{"compound": "MoV2SrO8", "space_group": "C2/m", "method": "MACE-MPA-0 (machine-learned potential)", "remark": "without LO-TO splitting", "ω_max(Γ) [cm-1]": 943}
{"compound": "ordered Ge0.375Sn0.375Si0.25", "space_group": "Cm", "system": "+0.5% isotropic strain within the (001) plane", "method": "LDA", "theoretical VBM–CBM gap [eV]": 0.00}
{"compound": "Ir4MoHf5", "space_group": "P4/mmm", "method": "GGA-PBEsol", "E_f [eV/atom]": -0.74}
{"compound": "In2Ni2Cu", "space_group": "P-3m1", "method": "GGA-PBEsol", "average volume per atom [Å^3/atom]": 15.5}
{"compound": "FeAc2NaS6", "space_group": "Fm-3m", "method": "r²SCAN", "near-Fermi-level density of states (DOS, window half-width ≈ 0.2 eV) [states/eV per atom]": 0.319, "spin polarization near E_F [%]": -59.00, "largest atomic spin magnetic moment [μ_B]": 2.642}
{"compound": "TeSeO4", "space_group": "P-1", "method": "PBEsol+D3(BJ)", "remark": "doubtful: it includes the strain energy of another functional's geometry", "total-energy difference E − E(ordered Pmmn) [meV atom⁻¹]": -21.73}
{"compound": "SiSeS", "space_group": "P-4m2", "method": "HSE06+D3(BJ)", "theoretical minimum direct band gap [eV]": 1.840}
{"compound": "WCdN2", "space_group": "P63/mmc", "method": "GGA-PBEsol", "remark": "without LO-TO splitting", "ω_max(Γ) [cm-1]": 656}
{"compound": "Ni4Pd3Pt", "space_group": "I4/mmm", "system": "+3% isotropic strain within the (001) plane", "method": "PBEsol+DMFT", "largest long-lived d-shell local moment in the paramagnetic state [μ_B]": 0.529, "maximum short-time (τ = 0) d-shell moment [μ_B]": 1.064, "effective mass enhancement": 2.162}
{"compound": "Cd3Mg2S4Se", "space_group": "I-4m2", "method": "r²SCAN", "average volume per atom [Å^3/atom]": 25.0}
{"compound": "Lu2YLa3O9", "space_group": "P3m1", "method": "GGA-PBEsol", "effective mass of electrons [m0]": 1.95}
{"compound": "AlCo2Mo", "space_group": "Fm-3m", "system": "up-up-down-down spin configuration", "method": "LDA", "remark": "doubtful", "energy referenced to the solution from a parallel initial spin alignment [meV per Co atom]": 22.86}
{"compound": "TiFeCoSi", "space_group": "P42/mmc", "method": "OFR2", "near-Fermi-level density of states (DOS, window half-width ≈ 0.4 eV) [states/eV per atom]": 0.709}
{"compound": "ordered Ge0.5Si0.5O2", "space_group": "C2", "method": "LDA", "remark": "doubtful", "hole effective mass (harmonic mean over directions) [m0]": 3.349}
{"compound": "BaBi2", "space_group": "C2/m", "method": "BLYP", "average volume per atom [Å^3/atom]": 44.2}
{"compound": "Sn4InPd2Au", "space_group": "P-3m1", "method": "r²SCAN", "average volume per atom [Å^3/atom]": 22.7}
{"compound": "Zn4S2SeTe", "space_group": "P3m1", "system": "uniaxially strained by +1% along [0001]", "method": "r²SCAN", "average strain perpendicular to the loading direction [%]": -0.226}
{"compound": "GeC2N2Se2", "space_group": "P-1", "method": "PBE0-1/3", "theoretical VBM–CBM gap [eV]": 3.94}
{"compound": "D022 trinickel aluminide", "method": "optB86b-vdW", "remark": "doubtful: the average over energy may be far from the value at the Fermi level itself, and can even change the other way", "near-Fermi-level density of states (DOS, window half-width ≈ 0.2 eV) [states/eV per atom]": 1.275}
{"compound": "thoreaulite (SnTa2O6)", "system": "uniaxially strained by +2% along [010]", "observed": "unstrained SnTa2O6 (Cc): volume = 12.85 Å³/atom (diffraction)", "method": "GGA-PBEsol", "average volume per atom [Å^3/atom]": 13.0}
{"compound": "Al3Ga2O8", "space_group": "C2/m", "system": "uniaxially strained by -1.5% along [100]", "method": "GGA-PBEsol", "near-Fermi-level density of states (DOS, window half-width ≈ 0.4 eV) [states/eV per atom]": 0.377, "ΔE vs. the undeformed cell [meV atom⁻¹]": 1.365, "uniaxial stress (tension positive) [GPa]": -2.825}
{"compound": "Mn3CrHf2", "space_group": "R-3m", "system": "+2.4% (10-10) biaxial strain, out-of-plane dimension fixed", "method": "r²SCAN", "remark": "doubtful", "theoretical VBM–CBM gap [eV]": 0.00}
{"compound": "BiBaK", "space_group": "F-43m", "method": "SOGGA", "effective mass of electrons [m0]": 0.18}
{"compound": "manganese mononitride", "space_group": "I4/mmm", "system": "+2% isotropic strain within the (001) plane", "method": "PBEsol+DMFT", "theoretical VBM–CBM gap [eV]": 0.00}
{"compound": "ZnCoZr2", "space_group": "P4/mmm", "method": "GGA-PBEsol", "remark": "not the ground state; doubtful", "frequency of the lowest Γ-point optical mode (negative values denote imaginary frequencies) [cm-1]": 107.6}
{"compound": "Ga3BN2P2", "space_group": "P3m1", "system": "under an applied pressure of 9 GPa", "method": "LDA+SOC", "near-Fermi-level density of states (DOS, window half-width ≈ 0.2 eV) [states/eV per atom]": 0.130}
{"compound": "C3Si3N8", "space_group": "P-6", "method": "r2SCAN0", "theoretical VBM–CBM gap [eV]": 4.81}
{"compound": "MgCd3S2Se2", "space_group": "Cmmm", "method": "SCAN", "remark": "doubtful: the gap is so narrow that the bands may be crossed or inverted", "theoretical VBM–CBM gap [eV]": 0.05}
{"compound": "IrWO4", "space_group": "I41md", "method": "GGA-PBEsol", "near-Fermi-level density of states (DOS, window half-width ≈ 0.4 eV) [states/eV per atom]": 0.480}
{"compound": "baddeleyite-type scandium oxyfluoride", "system": "+1% isotropic strain within the (001) plane", "observed": "unstrained ScOF (P21/c): volume = 11.46 Å³/atom (diffraction)", "method": "GGA-PBEsol", "average volume per atom [Å^3/atom]": 11.4}
{"compound": "W4VGe3", "space_group": "I4/mcm", "method": "PET-OMAD-S (machine-learned potential)", "bulk modulus B [GPa]": 234}
{"compound": "NiFe5Mn", "space_group": "R3m", "method": "MACE-MPA-0 (machine-learned potential)", "bulk modulus B [GPa]": 115}